DFT results

formula  space group  case  experiment  functional  remark  result
Al₄N₃P  Pm3̄m  -  -  LAK  -  computed band gap Eg 1.36 eV
BiSbSrZn  I4/mmm  -  -  PBEsol  -  heat of formation -0.54 eV per atom
AlIn₃P₂Sb₂  Fmm2  neutral missing Sb atom (V(Sb)), calculated in a cell of 32 atoms  -  r²SCAN+rVV10  -  net spin magnetic moment per cell 1 Bohr magnetons; maximum site-projected spin moment 0.160 Bohr magnetons
reidite (ZrSiO4)  I41/a  Li substituting for Si, 1 in 4  undoped ZrSiO4 (body-centred tetragonal, I41/amd): band gap = 6.5 eV (approximate experimental value)  mBJ  -  computed widest DOS gap near the Fermi level EF 1.883 eV; computed gap between the highest occupied and lowest unoccupied levels 0.139 eV
CoFe₅Ge₆  P2/m  Sn-on-Ge substitution (Sn(Ge)) (next to 2 Co and 4 Fe), 1/12 substitution  -  HSE06  -  DOS within ~0.4 eV of EF 0.306 states/eV per atom; spin polarization near the Fermi level -3.65 %; net spin magnetic moment per cell 30.77 Bohr magnetons; maximum site-projected spin moment 2.980 Bohr magnetons
PdIn  Pm-3m  Rh substituting for In, 12.5% Rh  -  HSE06  -  DOS within ~0.4 eV of EF 0.300 states/eV per atom
Al₆Ga₂Sr  P4/mmm  Ni-on-Al substitution (Ni(Al)) (site 2 of 3), 1/24 substitution  -  r²SCAN+rVV10  doubtful  substitution energy E_sub -0.59 eV
SbScSr(100) surface  P4/nmm  thickness t = 4.5 Å  -  WC  -  DOS within ~0.2 eV of EF 1.289 states/eV per atom
H₆LiRb₂Rh(112̄0) surface  P3̄m1  thickness t = 8.9 Å  -  PBEsol  -  electron affinity χ 1.98 eV
Cu₂MoTe₄  I4̄  neutral missing Cu atom (V(Cu)), 35-atom cell, μi = μi(pure element)  -  HSE06  doubtful: it includes the strain energy of another functional's geometry  energy of formation 1.43 eV
Cs₂F₆Ir  Fm3̄m  neutral F self-interstitial (Fᵢ), calculated in a cell of 36 atoms  -  HISS  -  net spin magnetic moment per cell 5 Bohr magnetons; maximum site-projected spin moment 0.913 Bohr magnetons
Ni₂Sc₂Si  Immm  -  -  PET-OMat-S (machine-learned potential)  -  heat of formation -0.71 eV per atom
Co₃Mo₂Si₄  Imm2  -  -  PBEsol  -  DOS within ~0.2 eV of EF 0.776 states/eV per atom
Ir₄Mo₅Pt₂W  Pmm2  neutral Pt on the Mo site (Pt(Mo)) (site 3 of 5), calculated in a cell of 48 atoms  -  r2SCAN  -  mean outward relaxation of the nearest neighbours around the defect 0.002 Å; largest displacement of a host atom 0.034 Å
Mg₂Pd₃Sn₃  P6₃/mcm  -  -  SevenNet-0 (machine-learned potential)  -  volume per atom 20.0 Å^3/atom
Pt₅Rh₆Ta  Cmmm  -  -  MACE-MPA-0 (machine-learned potential)  without LO-TO splitting  top zone-centre optical mode 196 1/cm
ClIZr  Cm  -  -  HSE06+D3(BJ)  -  volume per atom 26.6 Å^3/atom
Cd2SnGeP2As2  C2  -  -  r2SCAN  -  heat of formation -0.17 eV per atom
D019 Co₃Mo  -  -  formation enthalpy = -0.05493 eV/atom (298 K, solid-electrolyte emf data)  MACE-MPA-0 (machine-learned potential)  -  heat of formation -0.04 eV per atom
NSnTi₂  -  (112̄0)-cut slab, roughly 8 angstroms thick, using the ordered phase's crystallographic axes, outermost tin atoms replaced by germanium  -  HSE06  doubtful  work function 3.51 eV
Ca₃N₃V  Cmcm  Sn-on-vanadium substitution (Sn(V)), 1/4 substitution  -  HSE06  -  computed gap between the highest occupied and lowest unoccupied levels 0.819 eV; net spin magnetic moment per cell 1 Bohr magnetons; maximum site-projected spin moment 0.120 Bohr magnetons
Sr3GeO5  P-43m  Bi substituting for Ge, 1 in 4  -  MS-B86bl  -  net spin magnetic moment per cell 1 Bohr magnetons; maximum site-projected spin moment 0.170 Bohr magnetons
TiPt8  I4/mmm  (100) surface, 4.1 Å film  -  r2SCAN  -  surface energy σ 2.37 J m⁻²
stannite Cu₂HgSiTe₄  I4̄2m  Ni-on-Cu substitution (Ni(Cu)), 1/10 substitution  -  r²SCAN+rVV10  -  substitution energy E_sub 0.61 eV
BaO₈S₂V  R3̄  neutral missing O atom (Va(O)) (3-fold site), calculated in a cell of 36 atoms  -  r2SCAN  -  net spin magnetic moment per cell 9 Bohr magnetons; maximum site-projected spin moment 2.429 Bohr magnetons
alpha′-Ag3In  Pm-3m  As substituting for Ag, 1 in 24  -  r2SCAN  doubtful  substitution energy E_sub 0.54 eV
Cd₆O₈Sn  Fm3̄m  -  -  AM05  -  volume per atom 13.8 Å^3/atom
SrZn  Pnma  (001) surface, 6.2 Å film  -  optB88-vdW  doubtful: it includes the strain energy of another functional's geometry  surface energy σ 0.59 J m⁻²
AsS₂Sc₃(101̄0) surface  P3̄m1  thickness t = 6.4 Å  -  r²SCAN+SOC  -  work function 3.77 eV
Hf3S3Se2Te  -  neutral Te-on-S antisite in a sheet, 36-atom cell  -  HSEsol  doubtful  ionization potential (IP) 5.95 eV
InGa4P4As  R3m  (11-20) surface, 7.9 Å film  -  PBEsol  -  ionization potential (IP) 5.26 eV
La2AgSn2  -  (100) film, about 8 Å thick (on the ordered crystal's own axes)  -  PBEsol  -  DOS within ~0.2 eV of EF 0.793 states/eV per atom